Mg₄SeO₃ [No. 221] | PBEsol | mean clamped-ion dielectric constant 4.199 | onset of the high-absorption region (α ≥ 10/μm) 4.335 eV | optical reflectance for 589 nm light 13.79 % | refractive index at a wavelength of 589 nm 2.182 | k (589 nm) 0.000 | refractive index at a wavelength of 193 nm 2.417
AgBC₄P₄ [No. 215] | PBEsol | mean clamped-ion dielectric constant 3.885 | static refractive index n(0) averaged over directions 1.971 | birefringence Δn (ne − no) 0.000
Cu2ZnBr4 [I-42m] | EV93 | mean clamped-ion dielectric constant 4.029 | static refractive index n(0) averaged over directions 2.007
Cs₂U₂O₆BrCl [No. 6] | LDA+U | mean clamped-ion dielectric constant 3.346 | static refractive index n(0) averaged over directions 1.829
RbKBa₄Bi₂O₁₀ [No. 12] | r2SCAN+D4 | mean clamped-ion dielectric constant 3.954 | static refractive index n(0) averaged over directions 1.988
CsIBrF [I4/mmm] | PBEsol | mean clamped-ion dielectric constant 3.913 | static refractive index n(0) averaged over directions 1.978
vacancy-ordered double perovskite rubidium hexachlorostannate [No. 225] | r²SCAN | mean clamped-ion dielectric constant 2.737 | static refractive index n(0) averaged over directions 1.655 | birefringence Δn (ne − no) 0.000; vs experimental value: refractive index 1.665 (powder, at 589 nm, grain immersion in white light)
MgBe₇C₄ [No. 215] | SG4 (remark: doubtful) | mean clamped-ion dielectric constant 7.355 | static refractive index n(0) averaged over directions 2.712
FrCuO [No. 63] | LDA (remark: doubtful) | mean clamped-ion dielectric constant 4.130 | static refractive index n(0) averaged over directions 2.032
Y7ScO12 [Pm] | PBEsol | mean clamped-ion dielectric constant 4.943 | static refractive index n(0) averaged over directions 2.223
LiCuZnHfS₄ [No. 16] | PBEsol | mean clamped-ion dielectric constant 6.702 | static refractive index n(0) averaged over directions 2.589
Mg2Zn3S4O [C2] | PBEsol | mean clamped-ion dielectric constant 5.236 | static refractive index n(0) averaged over directions 2.288
SnGeN₂ [No. 46] | r2SCAN+D3(BJ) | mean clamped-ion dielectric constant 9.171 | static refractive index n(0) averaged over directions 3.028
CsHBr₂ [No. 140] | PBEsol | mean clamped-ion dielectric constant 2.878 | static refractive index n(0) averaged over directions 1.697 | birefringence Δn (ne − no) -0.151
Rb₆TeSe₅ [No. 157] | PBEsol (remark: doubtful) | mean clamped-ion dielectric constant 4.049 | static refractive index n(0) averaged over directions 2.012
Sn₃Si₂GeN₈ [No. 8] | HLE16 | mean clamped-ion dielectric constant 6.155 | static refractive index n(0) averaged over directions 2.481